First-principles data

formula  symmetry  system  theory  remark  result  lab value
SrCuGaN  P4/nmm  (100) surface, 7.5 Å film  HSE06 hybrid DFT  doubtful: it includes the strain energy of another functional's geometry  surface energy per unit area 0.9 J/m²  -
rhombohedral graphite (carbon)  -  substitutional Ge atom, 1 in every 50 substituted  r²SCAN+rVV10  -  energy of substitution 5.6 eV  -
RhNi3Se8  P-3m1  sheet, 2 layers  rVV10  -  cleavage energy Ecl 0.7 J/m²  -
Ru3CuAl4  P4/mmm  Zn atom occupying an Al lattice site, 25% Zn doping  rMS-RPBEl  -  density of states within about 0.4 eV of the Fermi energy 0.594 states/eV per atom  -
ScMoB2  Amm2  (010) surface, 8.1 Å film  r2SCAN meta-GGA  -  workfunction 3.5 eV  -
barium hexafluoronickelate(IV)  R-3m  -  HSE06 hybrid DFT  -  computed band gap 4.2 eV  -
InGaS2  P63mc  sheet, 2 layers  vdW-DF-cx  doubtful  ionisation energy 6.2 eV  -
Cs3PtO4  I4/mmm  F atom occupying an O lattice site, 1 in every 16 substituted  DFT-LDA  -  density of states within about 0.4 eV of the Fermi energy 0.880 states/eV per atom  -
MgHf4S8  C2/m  -  r2SCAN meta-GGA  -  lattice parameter a 12.43 angstrom; unit-cell edge length b 7.201 angstrom; lattice parameter c 8.742 angstrom  -
h-ditungsten trinitride  -  As atom occupying a N lattice site (3-fold site), 1 in every 24 substituted  SG4  doubtful: it includes the strain energy of another functional's geometry  energy of substitution -0.5 eV  -
Co4Pt(110) slab  I4/m  slab thickness = 4.0 Å  MEAM (force field)  -  surface energy per unit area 2.8 J/m²  -
alpha-manganese dioxide(110) slab  -  slab thickness = 13.7 Å  r2SCAN meta-GGA  not the ground state  maximum local spin moment 2.691 Bohr magnetons  -
Ca2AuZn4Si3  P-4m2  Zr atom occupying a Ca lattice site, 1 in every 8 substituted  BEEF-vdW  -  density of states within about 0.4 eV of the Fermi energy 0.266 states/eV per atom  -
TaNb2Mo5  I4/mmm  (100) surface, 4.5 Å film  DFT-LDA  -  computed band gap 0.0 eV  -
LaRh3B2  P6/mmm  -  DFT (PBEsol)  -  V/N 13 Å³ per atom  volume = 13.63 Å³/atom (diffraction)
Ag2Al  P4/nmm  (100) surface, 7.1 Å film  r²SCAN+SOC  doubtful  density of states within about 0.2 eV of the Fermi energy 0.398 states/eV per atom  -